Computed values

Cs2CuBr4 [Pnma] was studied in r2SCAN+rVV10, where its Cu–Br nearest-neighbor distance equals 2.36 Å and its Cs–Br nearest-neighbor distance equals 3.58 Å.

Within r²SCAN, orthorhombic CuGa5 [Cmmm, orthorhombic] is found to have a CIE L* of 93, a colour parameter a* of 0.00, a b* (CIELAB color) of 0.00 and a CIE 1976 a,b chroma of 0.00.

D024 TiPd3 was studied in r²SCAN, where its DOS at the Fermi level equals 0.31 per eV per atom.

Within r²SCAN, tetragonal Ta4BAs [P4/mcc, tetragonal] is found to have an elastic shear modulus of 121 GPa, an elastic modulus of 309 GPa, a Poisson's ratio of 0.28, a ρ of 14.8 g/cm³, a bulk modulus under hydrostatic loading of 231 GPa and an elastic anisotropy index Aᵁ of 0.11.

Within r²SCAN, monoclinic Ba2YBiO6 [C2/m, monoclinic] is found to have a Bi–O nearest-neighbor distance of 2.10 Å, an Y–O nearest-neighbor distance of 2.23 Å and a Ba–O nearest-neighbor distance of 2.75 Å.

Within r2SCAN shifted to the HSE06 gap, Ba2NpTaO6 [C2/m] is found to have a calculated absorption onset energy minus bandgap of 0.10 eV, a direct-transition absorption onset at α = 10 × 10⁴ cm⁻¹ of 1.78 eV, an α at 589 nm (direct transitions only) of 19 per μm and a maximum theoretical PV efficiency for a 0.5-micrometer-thick absorber (direct absorption only) of 27.3 %.

Within r2SCAN+rVV10, Cd(C2H6OS)2(SCN)2 [P-1] is found to have an incompressibility of 15 GPa.

cubic CeNi4Cd [F-43m, cubic] was studied in r²SCAN, where its NN Ni–Ni separation equals 2.45 Å, its Ni–Cd nearest-neighbor distance equals 2.90 Å and its Ce–Ni nearest-neighbor distance equals 2.91 Å.

Within r2SCAN+rVV10, monoclinic Na3Mn2Te4 [C2/c, monoclinic] is found to have a total DOS at the Fermi energy calculated with SOC of 0.11 per eV per atom.

orthorhombic Ca3Ti2O7 [Imm2, orthorhombic] was studied in HSE, where its calculated VBM–CBM gap equals 3.74 eV. Experimentally, Ca3Ti2O7 (Cmc21) has a band gap of 3.94 eV (single crystal, 300 K, optical absorption).

YRh4ZnIn2 [P4/mmm] was studied in r²SCAN, where its Im ε_inter at ħω = 0.5 eV equals 25, its Im ε_inter at ħω = 0.75 eV equals 26, its Im ε_inter at ħω = 1 eV equals 25, its Im ε_inter at ħω = 1.25 eV equals 25, its Im ε_inter at ħω = 1.5 eV equals 25 and its Im ε_inter at ħω = 2 eV equals 21.

rhombohedral Sc4In3 [R-3, rhombohedral] was studied in r²SCAN, where its Sc 3d contribution to N(EF) in states per eV per Sc atom equals 1.16, its In 5s contribution to N(EF) in states per eV per In atom equals 0.016 and its In 5p contribution to N(EF) in states per eV per In atom equals 0.24.

hexagonal DyAgSi [P-62m, hexagonal] was studied in r²SCAN, where its real permittivity ε′ at 633 nm equals 8.4 and its imaginary relative permittivity (2nk) at 633 nm equals 17.

Within r²SCAN, orthorhombic LaRhAl [Pbcm, orthorhombic] is found to have a ⟨q_Bader⟩(La) of 1.30 e, a ⟨q_Bader⟩(Rh) of -2.35 e and a ⟨q_Bader⟩(Al) of 1.05 e.

Within r²SCAN, Mg2ZnGa5 [Pbam] is found to have a per-atom electron population of the occupied Zn(3d) states of 10, an occupied Zn 3d band centre relative to EF of -7.75 eV, a per-atom electron population of the occupied Ga(4s) states of 1.3, an occupied Ga 4s band centre relative to EF of -5.85 eV, a per-atom electron population of the occupied Ga(4p) states of 2.4 and an occupied Ga 4p band centre relative to EF of -3.86 eV.

Within r²SCAN, tetragonal Cu2ICl [I-42d, tetragonal] is found to have a Cu–Cl nearest-neighbor distance of 2.35 Å and a Cu–I nearest-neighbor distance of 2.59 Å.

triclinic Fe2Ti3Nb(PO4)6 [P1, triclinic] was studied in r2SCAN+U, where its E_hull equals 31 meV/atom and its ρ equals 3.37 g/cm³.

tetragonal Zr2CN [P4/mmm, tetragonal] was studied in r²SCAN, where its DOS at the Fermi level equals 0.24 per eV per atom.

tetragonal MgTiNi14 [P4/mmm, tetragonal] was studied in r²SCAN, where its NN Ni–Ni separation equals 2.44 Å, its Mg–Ni nearest-neighbor distance equals 2.50 Å and its Ti–Ni nearest-neighbor distance equals 2.50 Å.

Within HSE, rhombohedral Li3Cu2Br6 [R-3m, rhombohedral] is found to have a calculated VBM–CBM gap of 0.00 eV.

Within r²SCAN, trigonal Zr3Mn8In [P3m1, trigonal] is found to have a net magnetic moment μ of 0.00 Bohr magnetons per atom.

Within r2SCAN+rVV10, ZnMnIn4S8 [Cm] is found to have a B/G ratio of 2.32, a longitudinal sound velocity of 4.09 km s⁻¹, a transverse speed of sound of 2.14 km s⁻¹, a Debye velocity of 2.39 km s⁻¹, a Debye characteristic temperature of 250 K and a κ_min of 0.57 W/mK.

orthorhombic Ag2CdSBr2 [Cmc21, orthorhombic] was studied in r2SCAN+rVV10, where its atomic volume equals 25.4 Å³ per atom.

triclinic AgMg2WO6 [P1, triclinic] was studied in r²SCAN, where its elastic shear modulus equals 54.5 GPa, its elastic modulus equals 144 GPa, its Poisson's ratio equals 0.32, its ρ equals 6.37 g/cm³, its bulk modulus under hydrostatic loading equals 128 GPa and its elastic anisotropy index Aᵁ equals 0.73.